* diamond (C), (110) facet, slab thickness 5.1 Å, H-passivated: non-SCC DFTB+LJ (tight binding) calculated Eg^dir 8.946 eV; vs experiment: bulk C (diamond, Fd-3m): smallest direct gap = 7.3 eV (Γ25'v to Γ15c)
* orthorhombic ZnGeN2, (100) facet, 13.8 Å slab: PBE+D3 calculated Eg^dir 1.081 eV; vs experiment: bulk ZnGeN2 (Pna21): band gap = 3.4 eV (photoluminescence)
* Al2AsSb [P-4m2]: HSEsol calculated Eg^dir 1.788 eV
* InAlSeTe [P3m1]: PBE0@PBE calculated Eg^dir 1.724 eV
* Sb2Se2Te [R3m], 2D sheet, 2-layer stack: hybrid DFT (HSE06) calculated Eg^dir 0.594 eV
* NaAuTe [P63/mmc], (11-20) facet, 4.7 Å slab: HSEsol calculated Eg^dir 1.203 eV
* ZnSnO3 [C2/m]: HSE06@PBE calculated Eg^dir 2.777 eV; vs experiment: ZnSnO3 (R-3): optical gap = 3.7 eV (at an unstated temperature, by optical absorption)
* romarchite (SnO), 2D sheet, 1-layer: PBE+D3(BJ) calculated Eg^dir 3.175 eV; vs experiment: bulk SnO (P4/nmm): smallest direct gap = 2.5 eV